Simulation summary

In experiments on Sn2SiS4 (monoclinic, P21/c), the density is 3.869 g/cm³ (X-ray density). When Sn$_{2}$SiS$_{4}$ in Cm, no. 8 is calculated with hybrid DFT (HSE06), the D$_{calc}$ is 3.029 g/cm^3, the average distance from each atom to its closest neighbor is 2.249 angstrom, the a-axis lattice constant is 10.27 angstrom, the length of lattice vector b is 7.911 angstrom, the c-axis length is 5.900 angstrom and the conventional-cell β is 115.7 deg.
We ran mBJ on the $\mathrm{W_{Si}}$ defect (site 1 of 5) in SiC (silicon carbide) in P3m1, no. 156 (substituted fraction x = 1/20) and found that its net spin magnetization integrated over the cell is 2 Bohr magnetons and its max. atomic spin moment m$_{s}$ is 1.397 Bohr magnetons.
We ran r2SCAN+D3(BJ)-ATM on the (11-20) surface of KAsF6 in R-3m (11.2 Å film) and found that its E$_{surf}$ is 0.18 J/m2.
We ran PET-OMat-S (machine-learned potential) on the (100) surface plane of Hf$_{3}$Te in I$\bar{4}$, no. 82 (11.1 Å slab) and found that its E$_{surf}$ is 1.40 J/m2.
We ran MACE-MPA-0 (machine-learned potential) on Co$_{3}$Ni in Pmmn, no. 59 (remark: without LO-TO splitting) and found that its highest Γ-point phonon frequency is 261 cm-1.
When the $\mathrm{Sn_{Au}}$ defect in fluorite-type purple plague (substituted fraction x = 1/16) is calculated with DFT (r2SCAN), the a-axis lattice constant is 6.037 angstrom, the average distance from the dopant site to its 8 nearest neighbors is 2.800 angstrom and the lattice volume change on a per-atom basis is 1.362 %.
We ran PET-OMAD-S (machine-learned potential) on TiTaPtAl$_{3}$ in Amm2, no. 38 and found that its G$_{Hill}$ is 63.85 GPa, its modulus of elasticity (Hill average) is 167.4 GPa, its Poisson's ratio from the Hill-averaged bulk and shear moduli is 0.311, its longitudinal sound speed in the polycrystalline material is 5.062 km s⁻¹, its v$_{t}$ (polycrystal) is 2.653 km s⁻¹ and its θ$_{D}$^el is 355.1 K.
We ran AM05 on the (100) surface plane of LaPd$_{5}$Ag$_{2}$ in I4/mmm, no. 139 (4.2 Å slab) and found that its mean density of states in a window of roughly ±0.2 eV centred on E$_{F}$ is 0.370 states/eV per atom.
When P substituting for S in cinnabar (HgS) in P3221 (1 in 12) is calculated with r2SCAN+D3(BJ), the a-axis lattice constant is 4.172 angstrom, the c-axis length is 9.535 angstrom, the average distance from the dopant site to its 2 nearest neighbors is 2.405 angstrom and the lattice volume change on a per-atom basis is -0.320 %.
When the neutral $\mathrm{O_{i}}$ defect in calcite-type iron borate in R$\bar{3}$c, no. 167 (40 atoms/cell) is calculated with r2SCAN+rVV10, the net spin magnetization integrated over the cell is 0.000 Bohr magnetons and the max. atomic spin moment m$_{s}$ is 3.901 Bohr magnetons.
We ran TASK on the (010) surface of CsK2Br3 in Immm (3.4 Å film) and found that its ionization energy is 5.94 eV.
When the neutral $\mathrm{In_{i}}$ defect in LaAgIn$_{5}$ in P4/mmm, no. 123 (28 atoms/cell) is calculated with DFT (r2SCAN), the mean density of states in a window of roughly ±0.4 eV centred on E$_{F}$ is 0.420 states/eV per atom.
When the neutral $\mathrm{Cu_{Si}}$ defect (site 1 of 2) in CuGaSi$_{2}$O$_{6}$ in R3, no. 146 (40 atoms/cell) is calculated with PBEsol+D3(BJ), the calculated largest eigenvalue gap in the neighborhood of the Fermi level is 1.610 eV and the calculated energy gap between occupied and unoccupied states is 0.087 eV.
When the $\mathrm{Fe_{Co}}$ defect in CoCuO$_{3}$ in R$\bar{3}$, no. 148 (substituted fraction x = 1/8) is calculated with hybrid DFT (HSE06) (remark: doubtful: the cells may be in different spin or electronic states, so their differences needn't come from the stated change), the net spin magnetization integrated over the cell is 17 Bohr magnetons.
We ran PET-OMAD-S (machine-learned potential) on In$_{6}$P$_{2}$As$_{3}$Sb in Pmm2, no. 25 and found that its atomic volume is 28.2 Å³/atom.
When the $\mathrm{F_{O}}$ defect (next to 1 Cr, 2 Ni and 1 Zn) in ZnCrNiO$_{4}$ in Imma, no. 74 (substituted fraction x = 1/16) is calculated with hybrid DFT (HSE06) (remark: doubtful: the cell isn't fully relaxed), the energy of substitution is -1.67 eV.
We ran hybrid DFT (HSE06) on a (10-11) film of Ti$_{2}$Ta (roughly 9 Å in thickness, outermost Ti sites occupied by Sc) and found that its calculated E$_{g}$ is 0.00 eV.
Measurements on Al (fcc, Fm-3m) find a work function of 4.28 eV ((110) face). When the (110) surface plane of Al (aluminum) in I4/mmm, no. 139 (10.0 Å slab) is calculated with optB86b-vdW, the vacuum work function is 4.43 eV.
When the (010) surface of Mg2GeSiO6 in P21/c (10.1 Å film) is calculated with DFT (LDA), the calculated E$_{g}$ is 2.78 eV.
We ran PBEsol+DMFT on Ba$_{2}$NiP in R3m, no. 160 and found that its calculated E$_{g}$ is 0.00 eV.
When the neutral $\mathrm{v_{Cl}}$ defect (next to 1 Ag) in Fr$_{2}$AgAuCl$_{6}$ in I4/mmm, no. 139 (30 atoms/cell) is calculated with DD-RSH-CAM (remark: doubtful), the net spin magnetization integrated over the cell is 0.500 Bohr magnetons and the max. atomic spin moment m$_{s}$ is 0.271 Bohr magnetons.
When Ba$_{4}$GeTeBr$_{2}$ in P2/m, no. 10 is calculated with SevenNet-l3i5 (machine-learned potential), the θ$_{D}$^el is 145.9 K.
We ran DFT (r2SCAN) on the (001) surface plane of IrNi in I4$_{1}$/amd, no. 141 (5.6 Å slab) and found that its vacuum work function is 5.36 eV.
When PdIn$_{2}$ in Fddd, no. 70 is calculated with DFT (r2SCAN), the mean density of states in a window of roughly ±0.4 eV centred on E$_{F}$ is 0.337 states/eV per atom.
When the (100) surface plane of CaYZn$_{4}$ in Immm, no. 71 (4.4 Å slab) is calculated with r2SCAN+SOC, the vacuum work function is 3.50 eV.
When the $\mathrm{Pb_{Mn}}$ defect in CsMnTe$_{2}$ in P$\bar{1}$, no. 2 (substituted fraction x = 1/8) is calculated with MS1 (remark: doubtful: it includes the strain energy of another functional's geometry), the energy of substitution is 0.96 eV.
When the (11$\bar{2}$0) surface plane of InGeTe$_{2}$ in R$\bar{3}$m, no. 166 (8.5 Å slab) is calculated with PET-OMat-S (machine-learned potential), the E$_{surf}$ is 0.21 J/m2.
We ran DFT (r2SCAN) on the neutral $\mathrm{Ti_{Nb}}$ defect in TiNbCSn in P$\bar{3}$m1, no. 164 (supercell size: 32 atoms, reference: pure elements) and found that its energy of formation is -0.74 eV.
When SrCaAuAg in F$\bar{4}$3m, no. 216 is calculated with HISS, the mean density of states in a window of roughly ±0.2 eV centred on E$_{F}$ is 0.596 states/eV per atom and the mean Fermi velocity ⟨v$_{F}$⟩ is 7.351 10⁵ m/s.
When a (010) film of Hg3ZnS4 (about 8 Å thick (on the ordered crystal's own axes)) is calculated with DFT (r2SCAN), the calculated E$_{g}$ is 1.31 eV.
When the $\mathrm{Pd_{Cu}}$ defect (site 3 of 3) in Cu$_{2}$C$_{3}$S$_{3}$ in P$\bar{1}$, no. 2 (substituted fraction x = 1/8) is calculated with DFT (r2SCAN), the mean density of states in a window of roughly ±0.4 eV centred on E$_{F}$ is 0.256 states/eV per atom.
We ran hybrid DFT (HSE06) on the (11$\bar{2}$0) surface plane of BaMgZn$_{2}$Ga$_{2}$ in P$\bar{3}$m1, no. 164 (6.6 Å slab) and found that its vacuum work function is 3.38 eV.